DFT results

Task: estimate the r²SCAN0 result for orthorhombic Tb₄GaSbS₉ (No. 41).
Answer: E_form -1.89 eV/atom

Q: What does PET-OMat (a learned potential that was trained on PBE), at its own relaxed structure and not DFT's give for rock salt lanthanum monoselenide (No. 225)?
A: The V/N is 28.4 Å³/atom.
Experiment gives it a volume of 27.60 Å³/atom (diffraction).